First-principles data

formula & space group & method & volume [Å³/atom] & lab value \\
\hline
YB4 & #127 & PET-OMat-S (machine-learned potential) & 10 & volume 10.16 Å³/atom (diffraction) \\
NaLiNb2O6 & R3 & MACE-MPA-0 (machine-learned potential) & 13 & - \\
TiS & #187 & LDA & 14 & TiS (R-3m): volume 14.86 Å³/atom (diffraction) \\
MgEu & #221 & PBE & 32 & - \\
CrMoO6 & P21/m & rev-vdW-DF2 & 12 & - \\
L12-ordered Cu3Ag & - & PBEsol & 13 & - \\
ZnHfO3 & #161 & PBE & 12 & - \\
Cd2HgSeTe2 & P3m1 & PBEsol & 32 & - \\